rutile-structured TiO2 with Sc-for-Ti and F-for-O substitutions (1 and 1, respectively, per 8-f.u. supercell), zero-stress geometry, most favorable configuration found, SG Imm2, directions from the ideal rutile cell, a ≤ b by GGA-PBEsol (remark: not checked against measurements) => lattice parameter a 4.620 Å, b 4.620 Å, unit cell parameter c 2.983 Å, unit-cell volume per formula unit (V/Z) 31.83 Å^3, greatest deviation of any interaxial angle from 90° 1.4 °
polar orthorhombic ZrO2 with Ce substituting for 12.5% of the cations, (111) thin film under +2% biaxial strain, one quasirandom Zr28Ce4O64 supercell by DFT-LDA (remark: not checked against measurements) => lattice parameter a 5.282 Å, lattice parameter b 5.111 Å, c lattice parameter 5.125 Å
orthorhombic LaPdSn2 [Cmcm, orthorhombic], b > c > a by r²SCAN => lattice parameter a 4.554 Å, b 19.190 Å, unit-cell parameter c 4.647 Å
rutile-structured TiO2 with Ti-site co-substitution of 2 In and 1 Mo per 8-f.u. supercell, zero-stress geometry, most favorable configuration found, SG Imm2, directions from the ideal rutile cell, a ≤ b by GGA-PBEsol (remark: not checked against measurements) => lattice parameter a 4.721 Å, b 4.721 Å, unit cell parameter c 3.054 Å, unit-cell volume per formula unit (V/Z) 33.99 Å^3, greatest deviation of any interaxial angle from 90° 3.0 °
cubic GaAs [F-43m, cubic], at a fixed hydrostatic pressure of −2 GPa by GGA-PBEsol => lattice parameter a 5.720 Å [lab value: GaAs (F-43m): a = 5.65 Å (unstrained)]
w-ZnO with 2.08% Hf and 2.08% compensating vacancies on the cation sublattice, no applied stress, one SQS realization with cell contents Zn46HfO48 by HSE (remark: not checked against measurements) => lattice parameter a 3.263 Å, c lattice parameter 5.212 Å
polar orthorhombic (Pca2_1) ZrO2, Y on 6.25% of cation sites, Sc on 6.25% of cation sites, compensating O vacancies on 3.12% of O sites, no applied stress, one SQS realization with cell contents Zr28Y2Sc2O62 by GGA-PBEsol (remark: not checked against measurements; a more distorted form of the stress-free polar phase is lower) => lattice parameter a 5.248 Å, lattice parameter b 5.064 Å, c lattice parameter 5.108 Å
zb-GaN supercell with Be substituted at 6.25% of the cation positions and 2.08% of the N positions emptied to compensate, no applied stress, one SQS realization with cell contents Ga45Be3N47 by r2SCAN+rVV10 (remark: not checked against measurements) => lattice parameter a 4.470 Å
ZrNi4Zn [F-43m] by r²SCAN => lattice parameter a 6.711 Å [lab value: a = 6.792 Å (powder, X-ray diffraction)]
wurtzite Al0.67Sc0.33N with Ga on 8.33% of the cation sites, stress-free, one quasi-random Al28Sc16Ga4N48 cell by r2SCAN+rVV10 => lattice parameter a 3.266 Å, c lattice parameter 5.021 Å
polar orthorhombic (space group No. 29) ZrO2 with Ce on 6.25% of cation sites, the dopants arranged to fill adjacent cation planes normal to c in turn, no applied stress or strain, modeled with a Zr30Ce2O64 cell by r²SCAN => lattice parameter a 5.305 Å, lattice parameter b 5.100 Å, c lattice parameter 5.124 Å
zb-AlN:Zn,Hf with Zn on 25% and Hf on 25% of cation sites, no applied stress, one SQS realization with cell contents Al24Zn12Hf12N48 by r2SCAN+rVV10 (remark: not checked against measurements) => lattice parameter a 4.558 Å
Y-doped layered hexagonal Al0.83Sc0.17N (8.33% of cation sites, layers held flat), no applied stress, one SQS realization with cell contents Al36Sc8Y4N48 by GGA-PBEsol (remark: not checked against measurements) => lattice parameter a 3.425 Å, c lattice parameter 4.304 Å
Mg/Ti co-doped rocksalt GaN with 16.7% Mg and 16.7% Ti on the cation sites, no applied stress, one SQS realization with cell contents Ga32Mg8Ti8N48 by r²SCAN (remark: not checked against measurements) => lattice parameter a 4.244 Å
perovskite-phase SrZrO3, (001) epilayer, +2% equibiaxial strain, Pnma, pseudocubic axes chosen so that a ≤ b by GGA-PBEsol (remark: not checked against measurements) => lattice parameter a 4.171 Å, b 4.171 Å, unit cell parameter c 4.035 Å, unit-cell volume per formula unit (V/Z) 70.21 Å^3, ⟨B–X–B⟩ angle (B = octahedral cation, X = bridging anion) 155.9 °
GaN, layered hexagonal, buckling suppressed by constraint, cation-site dopants Ca (8.33%) and Si (8.33%), no applied stress, one SQS realization with cell contents Ga40Ca4Si4N48 by r²SCAN (remark: not checked against measurements) => lattice parameter a 3.363 Å, c lattice parameter 4.607 Å
rhombohedral Rh3InPbS2 [R-3m, rhombohedral] by r²SCAN => a (hexagonal axes) 5.683 Å, c_hex 13.809 Å
polar o-HfO2 with 6.25% of the cations replaced by Y and 1.56% of the O sites left vacant as compensation, (111) thin film under -3% biaxial strain, one quasirandom Hf30Y2O63 supercell by r2SCAN+rVV10 (remark: not checked against measurements) => lattice parameter a 5.172 Å, lattice parameter b 4.984 Å, c lattice parameter 5.038 Å
orthorhombic Nb3B4 [Immm, orthorhombic], axes labelled in order of increasing length, a to c by r²SCAN => lattice parameter a 3.144 Å, b 3.304 Å, unit-cell parameter c 14.093 Å [lab value: a = 3.137, b = 3.305, c = 14.82 Å (diffraction, on the paper's own axes)]
lanthanum-doped wurtzite AlN (8.33% of cation sites) with dopants only in alternate basal planes, no applied stress or strain, modeled with an Al44La4N48 cell by HSE (remark: not checked against measurements) => lattice parameter a 3.176 Å, c lattice parameter 5.086 Å
Lu-doped layered hexagonal AlN (41.7% of cation sites, layers held flat), no applied stress, one SQS realization with cell contents Al28Lu20N48 by r2SCAN+rVV10 (remark: not checked against measurements) => lattice parameter a 3.545 Å, c lattice parameter 4.485 Å
(111) rs-SrO/rs-BaO SL, alternating slabs of 2 and 1 cation planes, no applied stress, P-3m1, pseudocubic basis (a ≤ b ≤ c) by r2SCAN+rVV10 (remark: not checked against measurements) => lattice parameter a 5.268 Å, b 5.268 Å, unit cell parameter c 5.268 Å, unit-cell volume per formula unit (V/Z) 36.55 Å^3, greatest deviation of any interaxial angle from 90° 0.2 °
polar orthorhombic (Pca2_1) HfO2, Y on 3.12% of cation sites, Sc on 3.12% of cation sites, compensating O vacancies on 1.56% of O sites, no applied stress, one SQS realization with cell contents Hf30YScO63 by DFT-LDA (remark: not checked against measurements) => lattice parameter a 5.184 Å, lattice parameter b 4.987 Å, c lattice parameter 5.019 Å
hexagonal SnTa3S6 [P63/mcm, hexagonal] by r²SCAN => lattice parameter a 5.790 Å, unit-cell parameter c 14.591 Å